{"compound": "tetragonal Cu2MnGaSe4", "space_group": "I-42m, tetragonal", "system": "point defect Cu_Mn^{×}, supercell of 32 atoms", "method": "DFT (PBEsol)", "electronic DOS in a window of about ±0.4 eV centered on the Fermi energy [states/eV per atom]": 0.439, "spin polarization near the Fermi level [%]": 35.73, "total magnetization of the cell [μB]": 11.05, "maximum site-projected spin moment [μB]": 3.825}
{"compound": "AgZn2GaO4", "space_group": "I-42m", "system": "Co substituting for Ag, 1 in 4", "method": "DFT (r2SCAN)", "substitutional energy [eV]": -0.32}
{"compound": "D022 VAl3", "space_group": "I4/mmm, tetragonal", "system": "point defect Zn_V, sublattice concentration 1/9", "method": "DFT (PBEsol)", "electronic DOS in a window of about ±0.4 eV centered on the Fermi energy [states/eV per atom]": 0.367}
{"compound": "tetragonal Au5Cu4Ge", "space_group": "P4/mmm, tetragonal", "system": "(101) facet, film thickness 12.2 Å", "method": "DFT (r2SCAN)", "E_surf [J m⁻²]": 1.12}
{"compound": "tetragonal EuNiGe3", "space_group": "I4mm, tetragonal", "method": "optPBE-vdW", "electronic DOS in a window of about ±0.4 eV centered on the Fermi energy [states/eV per atom]": 1.101, "spin polarization near the Fermi level [%]": 71.84, "maximum site-projected spin moment [μB]": 6.492}
{"compound": "hexagonal KAs4O6Br", "space_group": "P6/mmm, hexagonal", "method": "DFT (r2SCAN)", "lattice parameter along the a axis [Å]": 5.267, "cell parameter along the c axis [Å]": 9.031, "experiment": "a = 5.257, c = 8.955 Å (diffraction)"}
{"compound": "β-WB", "system": "(100) facet, film thickness 6.3 Å", "method": "DFT (r2SCAN)", "E_surf [J m⁻²]": 3.83}
{"compound": "orthorhombic BaSr2AlO", "space_group": "Pmmm, orthorhombic", "method": "DFT (r2SCAN)", "electronic DOS in a window of about ±0.4 eV centered on the Fermi energy [states/eV per atom]": 0.665}
{"compound": "tetragonal Ta2VW3", "space_group": "P4/mmm, tetragonal", "system": "point defect O_i^{×}, supercell of 24 atoms", "method": "optB88-vdW", "electronic DOS in a window of about ±0.4 eV centered on the Fermi energy [states/eV per atom]": 0.604}
{"compound": "CrB-type VB", "system": "(100) facet, film thickness 4.5 Å", "method": "hybrid DFT (HSE06)", "electronic DOS in a window of about ±0.2 eV centered on the Fermi energy [states/eV per atom]": 0.385}
{"compound": "monoclinic ordered Cd0.8Hg0.2O", "space_group": "C2/m, monoclinic", "method": "MACE-MPA-0 (machine-learned potential)", "polycrystalline shear modulus in the Voigt-Reuss-Hill approximation [GPa]": 27.33, "VRH Young's modulus [GPa]": 76.23, "Poisson's ratio νH in the Hill approximation": 0.395, "speed of sound (longitudinal, polycrystalline) [km/s]": 4.248, "speed of sound (shear waves, polycrystal) [km/s]": 1.772, "θD^el [K]": 248.0}
{"compound": "rhombohedral Zn7S4Se3", "space_group": "R3m, rhombohedral", "method": "hybrid DFT (HSE06)", "E_f [eV/atom]": -0.92}